First-principles data

When tetragonal LaPb<sub>2</sub> [I4<sub>1</sub>/amd] is calculated with GAM, the atomic volume is 36.9 Å³/atom.

In the lab, ScSi2 (P6/mmm) shows a volume of 15.02 Å³/atom (diffraction). We ran r2SCAN on orthorhombic ScSi<sub>2</sub> [Cmcm] and found that its atomic volume is 16.8 Å³/atom.

When trigonal Tl<sub>3</sub>Ga<sub>3</sub>S<sub>3</sub>Te<sub>2</sub>Se [P31m] is calculated with rVV10, the atomic volume is 29.0 Å³/atom.

We ran r²SCAN+SOC on trigonal ZnHgS<sub>2</sub> [P3m1] and found that its atomic volume is 22.5 Å³/atom.

We ran PBEsol on orthorhombic Zr<sub>3</sub>NiO [Cmcm] (biaxial ε<sub>∥</sub> = +0.75%, (010) plane) and found that its atomic volume is 15.8 Å³/atom.

In experiments on SnTe (Fm-3m), the volume is 31.11 Å³/atom (diffraction). When hexagonal SnTe [P6<sub>3</sub>/mmc] is calculated with MS1, the atomic volume is 39.7 Å³/atom.

When BeZnS2 [Pmn21] is calculated with PBEsol, the atomic volume is 16.6 Å³/atom.

We ran HSE06 on tetragonal LaPdMnGe<sub>2</sub> [I-4m2] and found that its atomic volume is 19.7 Å³/atom.